DFT results

* Heusler MgNi2In (Fm-3m): RPBE cell parameter a 6.261 Å; vs lab value: a = 6.167 Å (Cu2MnAl type)
* (La, Al) co-substituted perovskite CaTiO₃ (3 La on Ca sites and 3 Al on Ti sites per 8 formula units), one quasirandom arrangement, vanishing stress tensor, sp. gr. P1, pseudocubic directions labeled so that a ≤ b ≤ c: r²SCAN+rVV10 (remark: not checked against measurements) a-axis lattice constant 3.798 Å, cell parameter along the b axis 3.807 Å, c 3.815 Å, V/Z 55.17 Å^3
* perovskite KNbO3, (001) film at -2% biaxial strain, space group P4mm, pseudocubic axes a ≤ b: r²SCAN+rVV10 (remark: not checked against measurements) a-axis lattice constant 3.927 Å, cell parameter along the b axis 3.927 Å, c 4.122 Å, V/Z 63.56 Å^3, mean bridging-anion bond angle between neighbouring octahedra 172.1 degrees
* layered hexagonal (held flat) GaN with Y on 8.33% of the cation sites, clamped to the wurtzite phase's (0001) plane at +1% biaxial strain, one quasi-random Ga44Y4N48 cell: LDA (remark: not checked against measurements) a-axis lattice constant 3.238 Å, lattice parameter c 4.931 Å
* layered hexagonal (held flat) GaN with Ti on 12.5% of the cation sites and compensating vacancies on 4.17% of the cation sites, stress-free, one quasi-random Ga40Ti6N48 cell: r²SCAN+rVV10 (remark: not checked against measurements) a-axis lattice constant 3.323 Å, lattice parameter c 4.610 Å
* 180° domain wall on the (101̄0) plane in wurtzite Al₀.₅₈₃Sc₀.₄₁₇N, zigzag inversion domain wall IDB*, one random distribution of the alloying elements, 216 sites in the model: r²SCAN+rVV10 single-domain lattice constant a 3.314 Å, single-domain lattice constant c 4.945 Å
* wz-AlN with a cation-site Sc concentration of 16.7%, (0001) thin film under 0% biaxial strain, one quasirandom Al₄₀Sc₈N₄₈ supercell: r²SCAN+rVV10 (remark: not checked against measurements) a-axis lattice constant 3.180 Å, lattice parameter c 4.997 Å
* polar o-Hf₀.₅Zr₀.₅O₂ with 12.5% of the cations replaced by Gd and 3.12% of the O sites left vacant as compensation, (111) thin film under 0% biaxial strain, one quasirandom Hf₁₄Zr₁₄Gd₄O₆₂ supercell: LDA (remark: not checked against measurements) a-axis lattice constant 5.201 Å, unit-cell edge b 5.050 Å, lattice parameter c 5.096 Å
* perovskite-phase SrTiO₃ with Ca occupying 2 of the Sr sites in 8 formula units, a single unstressed quasirandom supercell of Pmm2 symmetry, pseudocubic cell edges a ≤ b ≤ c: PBEsol (remark: not checked against measurements) a-axis lattice constant 3.859 Å, cell parameter along the b axis 3.866 Å, c 3.905 Å, V/Z 58.25 Å^3
* D022-TiGa₃ (I4/mmm): RPBE cell parameter a 3.840 Å, c 8.902 Å; vs lab value: a = 3.79 Å (TiAl3 type (DO22))
* wz-AlN with a cation-site Lu concentration of 16.7%, (0001) thin film under 0% biaxial strain, one quasirandom Al₄₀Lu₈N₄₈ supercell: r2SCAN (remark: not checked against measurements) a-axis lattice constant 3.211 Å, lattice parameter c 5.056 Å
* wz-AlN with a cation-site In concentration of 16.7%, σ = 0, single SQS configuration, Al₄₀In₈N₄₈: HSE06 (remark: not checked against measurements) a-axis lattice constant 3.173 Å, lattice parameter c 5.097 Å
* (Zn, Zr)-codoped w-AlN with Zn on 8.33% and Zr on 8.33% of cation sites, (0001) thin film under -1% biaxial strain, one quasirandom Al₄₀Zn₄Zr₄N₄₈ supercell: r2SCAN (remark: not checked against measurements) a-axis lattice constant 3.137 Å, lattice parameter c 5.055 Å
* germanium-doped ZrO₂ in the polar Pca2_1 phase, Ge on 6.25% of cation sites, (111) thin film under -1% biaxial strain, one quasirandom Zr₃₀Ge₂O₆₄ supercell: PBEsol (remark: not checked against measurements) a-axis lattice constant 5.266 Å, unit-cell edge b 5.007 Å, lattice parameter c 5.037 Å
* AlN:B (4.17 cat%), layered hexagonal structure with the layers fixed flat, epitaxially strained to the (0001) plane of the wurtzite phase at +2% biaxial strain, single Al₄₆B₂N₄₈ SQS: r²SCAN+rVV10 (remark: not checked against measurements) a-axis lattice constant 3.144 Å, lattice parameter c 4.362 Å
* Pb-alloyed RP Sr₃Ti₂O₇ (1 Sr → Pb per 2 f.u.), stress-free, space group P1, the ideal Ruddlesden-Popper cell's axes a ≤ b: PBEsol (remark: not checked against measurements) a-axis lattice constant 3.886 Å, cell parameter along the b axis 3.897 Å, c 20.315 Å, V/Z 153.80 Å^3, mean bridging-anion bond angle between neighbouring octahedra 176.1 degrees, maximum absolute deviation of the lattice angles α, β, γ from 90° 0.5 degrees
* rutile TiO2 with 1 Al for Ti and 1 interstitial H in 8 formula units, lowest arrangement found, (110) film clamped to the lattice of IrO2, space group P1, the ideal rutile cell's axes a ≤ b: r²SCAN+rVV10 (remark: not checked against measurements) a-axis lattice constant 4.439 Å, cell parameter along the b axis 4.517 Å, c 3.161 Å, V/Z 31.68 Å^3, maximum absolute deviation of the lattice angles α, β, γ from 90° 0.9 degrees
* LiRhGa₂ (Fm3̄m): RPBE cell parameter a 6.136 Å; vs lab value: a = 6 Å (single crystal, 295 K, single-crystal X-ray diffraction)
* (Mg, Si)-codoped w-AlN with Mg on 16.7% and Si on 16.7% of cation sites, (0001) thin film under +2% biaxial strain, one quasirandom Al₃₂Mg₈Si₈N₄₈ supercell: r2SCAN (remark: not checked against measurements) a-axis lattice constant 3.183 Å, lattice parameter c 4.928 Å
* AlN:Sc (33.3 cat%), layered hexagonal structure with the layers fixed flat, epitaxially strained to the (0001) plane of the wurtzite phase at 0% biaxial strain, single Al₃₂Sc₁₆N₄₈ SQS: r2SCAN (remark: not checked against measurements) a-axis lattice constant 3.264 Å, lattice parameter c 4.500 Å
* zinc blende AlN doped with 16.7% B on the cation sites, σ = 0, single SQS configuration, Al₄₀B₈N₄₈: PBEsol (remark: not checked against measurements) a-axis lattice constant 4.254 Å
* polar orthorhombic (space group No. 29) Hf₀.₅Zr₀.₅O₂ with Ge on 3.12% of cation sites and uncompensated V_O on 3.12% of the O sublattice, σ = 0, single SQS configuration, Zr₁₆Hf₁₅GeO₆₂: r²SCAN+rVV10 (remark: not checked against measurements) a-axis lattice constant 5.259 Å, unit-cell edge b 5.034 Å, lattice parameter c 5.074 Å
* GaN:Gd (8.33 cat%), layered hexagonal structure with the layers fixed flat, epitaxially strained to the (0001) plane of the wurtzite phase at +2% biaxial strain, single Ga₄₄Gd₄N₄₈ SQS: r2SCAN (remark: not checked against measurements) a-axis lattice constant 3.307 Å, lattice parameter c 4.956 Å
* (Sr, Zr)-codoped w-GaN with Sr on 8.33% and Zr on 8.33% of cation sites, σ = 0, single SQS configuration, Ga₄₀Sr₄Zr₄N₄₈: r2SCAN (remark: not checked against measurements) a-axis lattice constant 3.288 Å, lattice parameter c 5.272 Å